spinel CuGa2O4 (Fd-3m)
functional: LDA
remark: not the ground state
net moment: 0.00 μB per atom

Fe$_3$Mn (#123), (100) in-plane biaxial strain of +1%
functional: GGA-PBEsol
net moment: 1.80 μB per atom

Co2Si (P63/mmc), on the lattice of Pd2Si
functional: GGA-PBEsol
net moment: 0.59 μB per atom

Al$_{16}$Fe$_7$Zr$_6$ (#225)
functional: GGA-PBE
net moment: 0.05 μB per atom

Co$_2$F$_8$LuNa (#97)
functional: r²SCAN
net moment: 0.00 μB per atom

CrMoN$_6$Ti$_4$ (#12), [100] axis strained by +3.6%, remaining dimensions unchanged
functional: GGA-PBEsol
net moment: 0.20 μB per atom

CoFe$_6$Pt$_5$ (#123), lattice fixed to that of Fe$_6$CoNi$_5$
functional: GGA-PBE
net moment: 1.38 μB per atom

SrB2MnO6 (R-3)
functional: r²SCAN
net moment: 0.30 μB per atom

FeLaO$_3$ (#221)
functional: GGA-PBEsol
net moment: 0.55 μB per atom
observed: FeLaO3 (orthorhombic perovskite, Pnma): saturation moment per atom = 0.0088 μB (single crystal, in a saturating field, weak ferromagnetic moment of canted antiferromagnet, bulk)

Fe2NiSi (F-43m), at 20 GPa
functional: LDA
net moment: 0.93 μB per atom
observed: Fe2NiSi (inverse Heusler, Hg2CuTi type, F-43m) at ambient pressure: saturation moment per atom = 1.025 μB (SQUID magnetometry)

CoAl (R-3m)
functional: LDA
net moment: 0.61 μB per atom

Fe$_2$O$_6$PbSn (#146), +2.25% [1$\bar{1}$00]/[11$\bar{2}$0] shear strain
functional: GGA-PBEsol
net moment: 0.00 μB per atom